How well do first-principles methods describe C6H4Cl3N (P21)?

Volume. Calculations give 12.7 Å³/atom with r²SCAN+rVV10. Measurements give 13.11 Å³/atom (100 K, diffraction).